First-principles data

1. La3BiO4Cl4 [No. 99]: r2SCAN+D3 calculated minimum direct band gap 3.27 eV
2. Ti2Xe3F14 [No. 2]: r2SCAN+D4 mean atomic volume 19.6 Å^3/atom
3. EuB2C2 [I4/mcm]: PBE net spin moment 0.00 Bohr magnetons per atom
4. Mn3Fe [No. 194], non-spin-polarized: PBE bulk elastic modulus 287 GPa
5. CaLu2MgO5 [Cmcm]: PBE formation energy -3.14 eV atom⁻¹
6. FeCrO3 [No. 161]: HSE06 calculated minimum direct band gap 3.35 eV, crystal density 5.27 g/cm³, formation energy with respect to competing phases 9 meV atom⁻¹; vs experiment: FeCrO3 (alloy, R-3c): band gap = 1.67 eV (diffuse reflectance at room temperature); FeCrO3 (R-3c): density = 5 g/cm³
7. charge-disproportionated CaFeO3: HSE06 calculated minimum direct band gap 1.55 eV, crystal density 4.51 g/cm³
8. Co3O4 [No. 186]: r²SCAN largest atomic magnetic moment 2.35 μB, μ_0M_s 0.00 T, energy gain of the FM state over the most stable alternative spin configuration -14 meV per magnetic atom; vs experiment: Co3O4 (spinel, Fd-3m): ordered moment = 3.26 μB (for Co, 4.2 K, Co2+ on tetrahedral A sites)
9. (H3O)KBeF4 [No. 143]: r2SCAN+rVV10 crystal density 2.15 g/cm³, formation energy with respect to competing phases 37 meV atom⁻¹, cohesive energy per atom 4.17 eV atom⁻¹
10. KLaW2O8 [No. 82]: r²SCAN crystal density 6.29 g/cm³, formation energy with respect to competing phases 16 meV atom⁻¹, cohesive energy per atom 6.38 eV atom⁻¹
11. InMo3Se3 [No. 176]: r²SCAN crystal density 6.66 g/cm³, formation energy with respect to competing phases -4 meV atom⁻¹, cohesive energy per atom 4.36 eV atom⁻¹
12. Li4Si3O8 [No. 82]: HSE06 calculated band gap Eg 6.87 eV